Cd4Mg2S3Se3 (P3m1)
functional: PBEsol+D3
cell volume per atom: 25.0 Å^3/atom

BGaN2 (Pmc2_1)
functional: DFT-r2SCAN
cell volume per atom: 8.4 Å^3/atom

BaAu2AgZn2 (C2/m)
functional: DFT-HSE06
calculated electronic band gap: 0.00 eV

VRh3 (Pm-3m), -1.2% uniaxial strain along [001]
functional: DFT-r2SCAN
average DOS within approximately ±0.2 eV of the Fermi level: 0.552 states/eV per atom
mean magnitude of the group velocity on the Fermi surface: 5.128 10⁵ m/s
strain energy: 1.952 meV atom⁻¹
uniaxial normal stress (compression negative): -3.908 GPa

Br2Rb (I4/mmm)
functional: evGW0@PBEsol
calculated electronic band gap: 4.95 eV

NaLaLiInCl6 (R3)
functional: vdW-DF-cx
cell volume per atom: 28.1 Å^3/atom

BiGd2O2 (I4/mmm)
functional: DFT-r2SCAN
minimum optical phonon frequency ω_min at the Γ point (imaginary modes negative): 54.99 cm⁻¹

AgInMn2Te4 (I-42m), biaxial ε∥ = +0.75%, (001) plane
functional: MS0
calculated smallest direct gap: 1.390 eV

SrWS4 (I41/a), on the lattice of CaWS4
functional: DFT-HSE06
calculated electronic band gap: 1.91 eV

PtSrTe (I4_1md)
functional: DFT-r2SCAN
minimum optical phonon frequency ω_min at the Γ point (imaginary modes negative): 30.96 cm⁻¹

Cd2I3Cl3 (C2)
functional: N12
cell volume per atom: 51.6 Å^3/atom

β-PbO2 (P42/mnm)
functional: DFT-HSE06
cell volume per atom: 13.8 Å^3/atom
experiment: volume = 13.88 Å³/atom (diffraction)

GaInSTe (P-3m1), biaxial ε∥ = -0.5%, (0001) plane
functional: LDA (VWN)
calculated electronic band gap: 0.00 eV

C4Mo2TaW (P3m1)
functional: SOGGA
cell volume per atom: 10.4 Å^3/atom

LiPtTiTl (F-43m)
functional: DFT-PBEsol
remark: without LO-TO splitting
maximum zone-center phonon frequency (no LO-TO splitting): 371 cm⁻¹

AgMgSn2Sr (F222)
functional: DFT-PBEsol
cell parameter a: 6.485 Å
unit-cell parameter b: 6.498 Å
c: 12.22 Å
ρ: 5.896 g cm⁻³
average nearest-neighbor distance ⟨dNN⟩: 2.962 Å
average bond length from Ag to its 4 closest atoms: 2.827 Å

Sr4SnTe5 (I4/mmm)
functional: DFT-r2SCAN
directionally averaged hole effective mass (harmonic mean): 0.153 m₀

CCaNNi (P4/nmm)
functional: MACE-MPA-0 (machine-learned potential)
bulk modulus: 128 GPa

CGeSi6 (P3m1)
functional: DFT (LDA)
formation energy from the elements: 0.27 eV atom⁻¹

cubic perovskite BaMoO3 (Pm-3m), ε_[001] = -0.5%, uniaxial
functional: PET-OMat-S (machine-learned potential)
strain energy: 0.073 meV atom⁻¹
uniaxial normal stress (compression negative): -0.544 GPa

CaHgSe2 (R-3m)
functional: PBEsol+D3(BJ)
cell volume per atom: 23.5 Å^3/atom

AlPt3 (Pm-3m), ε_[111] = -2.25%, uniaxial
functional: LDA (VWN)+SOC
average DOS within approximately ±0.2 eV of the Fermi level: 0.634 states/eV per atom
mean magnitude of the group velocity on the Fermi surface: 3.583 10⁵ m/s

GaGeKS4 (I-4)
functional: DFT-PBEsol
formation energy from the elements: -0.75 eV atom⁻¹

Cl4Sr (P-1)
functional: DFT-PBEsol
θD^el: 133.1 K

Ag2AuMg3Pd6 (C2/m)
functional: DFT-PBEsol
cell volume per atom: 15.5 Å^3/atom

AgCl2CsILi (P2_1)
functional: DFT-PBEsol
formation energy from the elements: -1.36 eV atom⁻¹

LaO4Ta (P2/c)
functional: DD-r2SCANH
calculated smallest direct gap: 6.523 eV

CaO6PbSrZr (R3), ε_[1-100] = -0.8%, uniaxial
functional: DFT-r2SCAN
minimum optical phonon frequency ω_min at the Γ point (imaginary modes negative): 105.1 cm⁻¹
ε∞ (isotropic average): 4.533
n_avg (long-wavelength limit, mean over directions): 2.129

CaS2Y (P4/mmm)
functional: DFT-r2SCAN
ρ: 3.675 g cm⁻³
average nearest-neighbor distance ⟨dNN⟩: 2.793 Å
cell parameter a: 3.953 Å
c: 5.585 Å
mean Y-site bond distance (CN = 6): 2.794 Å

delafossite CoO2Pd
functional: DFT-HSE06
average DOS within approximately ±0.2 eV of the Fermi level: 0.077 states/eV per atom

NbV3Ni8 (Immm)
functional: DFT-HSE06
cell volume per atom: 11.6 Å^3/atom

BaSr2La4O9 (R3)
functional: DFT-r2SCAN
formation energy from the elements: -3.31 eV atom⁻¹